DFT results

* Ag2 Ba1 Se2 in P-3m1: r2SCAN+rVV10 V/N 26.2 Å^3/atom
* Ac2 Fe1 Ni1 O6 in C2/m: r2SCAN+U V/N 12.3 Å^3/atom
* Li1 Ru1 Sn4 in I4/mcm: rev-vdW-DF2 V/N 20.8 Å^3/atom; vs lab value: volume 20.43 Å³/atom (diffraction)
* H6 Li3 Rh1 in P2_1/c: r²SCAN V/N 7.9 Å^3/atom
* Au3 Cd1 Sr2 in Cm: r²SCAN V/N 25.5 Å^3/atom
* Rh1 Sn4 in R-3m: r²SCAN V/N 24.4 Å^3/atom
* As1 Li2 Na1 in Fm-3m: r2SCANh V/N 16.2 Å^3/atom
* LaHTe in P-6m2: PBE V/N 23.0 Å^3/atom
* Be2 Ru1 Si1 in Fm-3m: r²SCAN V/N 10.3 Å^3/atom
* triclinic Mg2B2O5: PBEsol V/N 9.5 Å^3/atom; vs lab value: volume 9.57 Å³/atom (diffraction)
* Al1 Cr1 Cs2 F6 in Fm-3m: r2SCAN+U V/N 16.2 Å^3/atom
* Al2 Be1 V1 in P4/nmm: PBE V/N 13.2 Å^3/atom
* Na8Se3S in R-3m: r²SCAN V/N 25.2 Å^3/atom
* Co3 Na1 O6 in Cmcm: r2SCAN+U V/N 11.4 Å^3/atom
* LiAg2SbS3 in Cc: r2SCAN+rVV10 V/N 22.0 Å^3/atom
* Co1 In7 Ni14 in Amm2: PBEsol V/N 13.6 Å^3/atom